Co2Ni2GeSi3 (Amm2, No. 38) / DFT-PBEsol / average distance from Co to its 6 nearest neighbors 2.359 Å
Zn5S2SeTe2 (Imm2, No. 44) / DFT-PBE / polycrystalline shear modulus in the Voigt-Reuss-Hill approximation 26.31 GPa / E_VRH 68.11 GPa
Cd2Sn2AsP3 (C2, No. 5) / DFT-PBE / cell volume per atom 26.9 Å³ per atom
HfTiW2O8 (P1) / PET-OMat-S (machine-learned potential) / polycrystalline shear modulus in the Voigt-Reuss-Hill approximation 95.94 GPa / E_VRH 249.4 GPa / highest Γ-point phonon frequency of the simulation cell 753.4 cm^-1 / formation energy referenced to the Pc phases of HfWO4 and TiWO4 4.327 meV/atom / Poisson's ratio (Voigt–Reuss–Hill average) 0.300 / longitudinal wave velocity of the polycrystalline aggregate 6.148 km/s
La3Pd2 (R-3, No. 148) / DFT-PBEsol / electronic density of states near the Fermi level (within about 0.4 eV) 1.044 states/eV per atom
Li2TaNbO6 (Fm-3m, No. 225) / DFT (LDA) / cell volume per atom 11.8 Å³ per atom
full-Heusler TiFe2Sn, (110) face, film 10.5 angstroms in thickness / DFT-PBE (remark: doubtful) / work function Φ 4.34 eV
niobium carbide (Immm, No. 71) / PET-OMat-S (machine-learned potential) / cell volume per atom 11.4 Å³ per atom [experiment: NbC (Fm-3m): volume 11.16 Å³/atom (diffraction)]
alpha-tin, neutral point defect O_i, 32-site supercell, all Δμ = 0 relative to the elemental phases / MACE-MPA-0 (machine-learned potential) / E_f -1.51 eV
NaZnAs (P4/nmm, No. 129), neutral point defect V_Zn, supercell of 24 atoms / DFT-PBE (remark: doubtful) / total magnetization of the cell 0.211 Bohr magnetons / highest spin magnetic moment among all atomic sites 0.016 Bohr magnetons
Sc4Y3N7 (C2/m, No. 12), neutral point defect V_Y (site 2 of 2), supercell of 42 atoms / r2SCAN+rVV10 (remark: doubtful: the moment doesn't fit the electron count, so bands are partly filled on this k-mesh) / total magnetization of the cell 1.556 Bohr magnetons / highest spin magnetic moment among all atomic sites 0.214 Bohr magnetons
GeSnSSe (R3m, No. 160), (11-20) face, film 6.0 angstroms in thickness / HSE06@PBE / ionization energy 5.32 eV
NaNO2 (Imm2) / DFT-PBEsol / calculated energy gap 2.43 eV [experiment: optical gap 3.14 eV (293.15 K, optical absorption edge)]
face-centered cubic cobalt, point defect Cu_Co, 1/27 substitution / DFT-r2SCAN / electronic density of states near the Fermi level (within about 0.4 eV) 0.730 states/eV per atom / spin polarization near the Fermi level -63.34 % / total magnetization of the cell 47.86 Bohr magnetons / highest spin magnetic moment among all atomic sites 1.904 Bohr magnetons
Zn2SSe (P-4m2), neutral S-on-Se antisite, 32-atom cell / HSE06@PBE / calculated largest spacing between adjacent energy levels near the Fermi level 2.757 eV / calculated highest occupied to lowest unoccupied eigenvalue gap 2.757 eV
In3AlGa2Sb6 (C2, No. 5) / DFT-PBEsol / average distance from Ga to its 4 nearest neighbors 2.674 Å / average distance from Al to its 4 nearest neighbors 2.691 Å
YNbO4 (P2/c) / SevenNet-0+D3(BJ) (machine-learned potential) / polycrystalline shear modulus in the Voigt-Reuss-Hill approximation 59.89 GPa / E_VRH 157.9 GPa / Poisson's ratio (Voigt–Reuss–Hill average) 0.318 / longitudinal wave velocity of the polycrystalline aggregate 6.403 km/s / transverse wave speed cT in a polycrystalline solid 3.305 km/s / Debye temperature derived from elastic moduli 475.9 K
RbLaS2 (R-3m, No. 166), neutral point defect V_S, supercell of 28 atoms / DFT-PBEsol (remark: doubtful: the moment doesn't fit the electron count, so bands are partly filled on this k-mesh) / total magnetization of the cell 1.53 Bohr magnetons / highest spin magnetic moment among all atomic sites 0.057 Bohr magnetons
molybdenum ditelluride (P21/m, No. 11), point defect Sb_Te (site 3 of 4), 1/16 substitution / PBE+rVV10L / electronic density of states near the Fermi level (within about 0.4 eV) 0.364 states/eV per atom
barium germanate (P63/mmc, No. 194) / DFT-PBE / calculated energy gap 3.66 eV
ZrSnS2Se2 (P2/m, No. 10) / PBE+D3(BJ) / ΔHf -0.92 eV/atom
WMoTe4 (Cm, No. 8) / PBE+D3(BJ) / lowest q = 0 optical phonon frequency ν_opt (minus sign if imaginary) 72.47 cm^-1
cerussite (PbCO3) (Pnma), (001) surface, 12.8 Å film / PET-MAD-S 1.6 (machine-learned potential) / γ_surf 0.34 J m⁻²
Ga8Te2Se5S (Pm, No. 6), neutral point defect S_i, supercell of 32 atoms / PBE+D3(BJ) / maximum host-atom displacement 1.238 Å